DFT results

DFT-PBEsol predicts that a thin film exposing the (110) face of Cu (about 9 Å thick, with Pd for the outermost Cu) has a mean NN distance of 2.513 Å, a thickness d from the bottommost to the topmost atom of 7.687 Å and a dNN between a substituted site and the rest of the film of 2.556 Å.
DFT-r2SCAN predicts that a (11-20)-oriented surface of SnCdTe₃ [R3m] (4.4 Å film) has an IP of 5.26 eV.
DFT-PBEsol predicts that a (10-10)-oriented surface of PbMg₂ [P-3m1] (5.9 Å film) has a WF of 3.52 eV.
DFT-r2SCAN gives a (11-20)-oriented surface of 1H-AlCaSi [P-6m2] (12.6 Å film) a D(E) averaged from about 0.2 eV below to about 0.2 eV above EF of 0.345 states/eV per atom.
PW91 gives Cu₃Li [I4/mmm] a D(E) averaged from about 0.4 eV below to about 0.4 eV above EF of 0.323 states/eV per atom.
rev-vdW-DF2 predicts that a sheet of MoSeTe [P63mc] (1 layer) (remark: doubtful) has an electron affinity of 4.39 eV.
DFT (LDA) gives a sheet of TaWS4 [Cm] (2 layers) a D(E) averaged from about 0.2 eV below to about 0.2 eV above EF of 0.390 states/eV per atom.
revPBE+D3(BJ) gives SnPbCs₂IBr₅ [Pmmm] an effective mass of electrons of 0.16 m0.
DFT-PBE gives a (1 1 0)-oriented surface of PdPtFe₂ [P4/mmm] (3.8 Å film) a mean NN distance of 2.565 Å, a separation of the film's two opposite outermost atomic planes of 1.929 Å and a shortest interatomic distance d_min of 2.534 Å.
PBE+D3 gives P_Te (next to 4 Mg) in HgCdMgTe₃ [P3m1] (1 in 24) a theoretical largest Eg near the Fermi energy of 0.433 eV and a theoretical E_LUMO − E_HOMO of 0.000 eV.
DFT-PBE predicts that In₈TeSeS₆ [Cm] has a crystallographic density Dx of 4.902 g/cc, a mean NN distance of 2.581 Å, a cell parameter a of 10.08 Å, a unit cell dimension b of 8.167 Å, a c of 11.86 Å and an angle β between the conventional lattice vectors a and c of 113.9 degrees.
HSE06@PBE gives a (0 0 1)-oriented surface of NbYO₄ [P2/c] (10.5 Å film) a theoretical band-gap energy of 5.63 eV. Measurements on bulk NbYO4 (monoclinic fergusonite, C2/c) find a band gap of 4.56 eV (powder, 300 K, diffuse reflectance).